First-principles data

[PET-MAD-S 1.6 (machine-learned potential)] thiogallate-type cadmium aluminum sulfide, -1.2% biaxial strain in the (110) plane: cell volume per atom = 22.4 A^3/atom [measured: unstrained CdAl2S4 (I-4): volume 22.82 Å³/atom (diffraction)]
[Stillinger-Weber (force field)] Cd2ZnSe3 (space group I-4m2), -3% biaxial strain in the (001) plane: cell volume per atom = 25.1 A^3/atom
[DFT (PBEsol)] CsRbPtCl6 (space group F-43m), at 2 GPa: cell volume per atom = 25.3 A^3/atom
[r2SCAN meta-GGA] KScHf2O6 (space group I-42m): cell volume per atom = 12.6 A^3/atom
[SevenNet-l3i5 (machine-learned potential)] RuIr2 (space group P-3m1): cell volume per atom = 14.3 A^3/atom
[DFT (PBEsol)] BaSrNI (space group R3m): cell volume per atom = 28.5 A^3/atom
[r2SCAN+rVV10] NbPtSe4 (space group P2/m): cell volume per atom = 22.6 A^3/atom
[DFT-LDA] CdI2-type iron dibromide: cell volume per atom = 22.6 A^3/atom [measured: volume 25.63 Å³/atom (293 K, diffraction)]
[PET-OMAD-S (machine-learned potential)] PdNiIn3 (space group P3m1), +0.75% uniaxial strain along [0001]: cell volume per atom = 18.6 A^3/atom
[PET-OMAD-S (machine-learned potential)] Li8HfO6 (space group R-3), +3.6% biaxial strain in the (0001) plane: cell volume per atom = 9.2 A^3/atom
[SevenNet-0 (machine-learned potential)] Cu3In2GaSe6 (space group P-4m2): cell volume per atom = 24.5 A^3/atom
[MACE-MPA-0 (machine-learned potential)] LiAlO2 (lithium aluminium oxide) (space group P63/mmc): cell volume per atom = 10.1 A^3/atom [measured: LiAlO2 (P41212): volume 10.52 Å³/atom (diffraction)]
[DFT (PBEsol)] corundum-type gallium sesquioxide, at 6 GPa: cell volume per atom = 9.4 A^3/atom [measured: Ga2O3 (C2/m) at ambient pressure: volume 10.44 Å³/atom (273 K, diffraction)]
[PET-OMat-S (machine-learned potential)] NaLiNb2O6 (space group R3), -1.2% biaxial strain in the (0001) plane: cell volume per atom = 11.8 A^3/atom
[DFT (PBEsol)] SrSnMoO6 (space group P312): cell volume per atom = 14.4 A^3/atom
[r2SCAN meta-GGA] Ta3VO10 (space group Pm), +1.5% biaxial strain in the (001) plane: cell volume per atom = 13.6 A^3/atom
[MACE-MPA-0 (machine-learned potential)] PtNiAl2 (space group Pmn21), +1% biaxial strain in the (100) plane: cell volume per atom = 14.2 A^3/atom
[DFT-LDA] D022 tantalum trialuminide (space group I4/mmm), -1% uniaxial strain along [110]: cell volume per atom = 15.0 A^3/atom [measured: unstrained TaAl3 (I4/mmm): volume 15.75 Å³/atom (293 K, diffraction)]
[DFT (PBE)] InGaAsSb (space group R3m): cell volume per atom = 30.1 A^3/atom
[DFT (PBE)] CdHgS2 (space group R3m): cell volume per atom = 26.6 A^3/atom
[MACE-MPA-0 (machine-learned potential)] Ta2NbN3 (space group Imm2), +1.2% biaxial strain in the (001) plane: cell volume per atom = 11.5 A^3/atom
[SevenNet-0 (machine-learned potential)] Ge2STe (space group Cm), -1% biaxial strain in the (001) plane: cell volume per atom = 25.8 A^3/atom
[DFT (PBEsol)] WPb2 (space group P6222), +1% biaxial strain in the (0001) plane: cell volume per atom = 21.9 A^3/atom
[r2SCAN meta-GGA] IrCu2Al (space group R3m), at 5 GPa: cell volume per atom = 12.5 A^3/atom
[DFT (PBEsol)] Ti2NbVN4 (space group Pmmm), -2% biaxial strain in the (001) plane: cell volume per atom = 9.2 A^3/atom
[rigid-ion Morse (force field)] BaSr2Zr3O9 (space group P4/mmm): cell volume per atom = 14.5 A^3/atom
[DFT (PBEsol)] Li2TaNbO6 (space group I4mm), -0.75% biaxial strain in the (001) plane: cell volume per atom = 12.2 A^3/atom
[DFT-LDA] Pd2AuHg (space group Fm-3m): cell volume per atom = 16.0 A^3/atom
[PET-OMat-S (machine-learned potential)] Se (elemental selenium) (space group Pmma) (remark: doubtful: it relaxed to a cell whose proportions differ from the given one's by over 8%): cell volume per atom = 25.7 A^3/atom [measured: Se (P21/c): volume 30.13 Å³/atom (diffraction)]
[MACE-MPA-0 (machine-learned potential)] AgGaTe2 (silver gallium ditelluride) (space group R3m): cell volume per atom = 32.4 A^3/atom [measured: AgGaTe2 (I-42d): volume 29.51 Å³/atom (diffraction)]
[DFT (PBEsol)] Hf3Si3N8 (space group R-3m): cell volume per atom = 10.7 A^3/atom
[optB88-vdW] SnZnS2 (space group P-6m2): cell volume per atom = 27.5 A^3/atom